Computed values

Zn2TiO4 in C2/m by r2SCAN -> average volume per atom 11.3 A^3/atom [expt.: Zn2TiO4 (P4322): volume = 10.81 Å³/atom (diffraction)]
AuAgZn2 in Fm-3m by optB88-vdW -> average volume per atom 16.0 A^3/atom [expt.: volume = 15.60 Å³/atom (diffraction)]
monoclinic SnBaK4Se2Te2 in Pm by r2SCAN+rVV10+SOC -> average volume per atom 43.1 A^3/atom
VW2TiSi8 in P4/mmm by r2SCAN -> average volume per atom 13.3 A^3/atom
rhombohedral BiPSe3 in R3m, at 3 GPa by r2SCAN+D3(BJ) -> average volume per atom 23.1 A^3/atom
cubic CdMgRb2F6 in Fm-3m by r2SCAN -> average volume per atom 15.1 A^3/atom
CdSb2 in Pna21 by rSCAN -> average volume per atom 36.1 A^3/atom
rhombohedral CaAu4Sb2 in R-3m by MS-PBEl -> average volume per atom 22.7 A^3/atom
orthorhombic GaInP2 in Cmmm, at 3 GPa by PBEsol+D3 -> average volume per atom 22.9 A^3/atom
orthorhombic AgCu3 in Cmmm by PBEsol -> average volume per atom 12.8 A^3/atom
NbPO5 in P4/nmm, -0.8% biaxial strain in the (100) plane by PBEsol -> average volume per atom 11.9 A^3/atom [expt.: unstrained NbPO5 (P4/n): volume = 11.97 Å³/atom (298 K, diffraction)]
rhombohedral PbCdPAs in R3m by LDA -> average volume per atom 27.0 A^3/atom
MAX-phase GaTa2C by AM05 -> average volume per atom 13.9 A^3/atom
tetragonal Ta4N3 in I4/mmm, +0.8% [001] uniaxial strain by PET-OMat-S (machine-learned potential) -> average volume per atom 12.0 A^3/atom
monoclinic Sr2N2Cl in C2/c, -1% equibiaxial strain in (001) by r2SCAN -> average volume per atom 19.7 A^3/atom
rhombohedral Al3CuNbTa in R3m, +1% [1-100] uniaxial strain by PBEsol -> average volume per atom 14.9 A^3/atom
Zn2MgAl2 in I4/mmm by MS-B86bl -> average volume per atom 17.8 A^3/atom
cubic NiYLiSi in F-43m by AM05 -> average volume per atom 14.6 A^3/atom
zinc-blende GaSb in F-43m, +1.6% biaxial strain in the (111) plane by optB86b-vdW -> average volume per atom 30.0 A^3/atom
ZnCd4S4Te in I-4 by r2SCAN -> average volume per atom 25.7 A^3/atom
rhombohedral Al5InN4As2 in R3 by PET-OMAD-S (machine-learned potential) -> average volume per atom 15.9 A^3/atom
orthorhombic GaCuSeTe in I212121, +1.6% equibiaxial strain in (100) by HSE06 -> average volume per atom 25.1 A^3/atom
tetragonal Hg4S2SeTe in I-42m by PET-MAD-S 1.6 (machine-learned potential) -> average volume per atom 29.2 A^3/atom
CaLaIn4 in Imm2 by r2SCAN+D3(BJ)-ATM -> average volume per atom 27.5 A^3/atom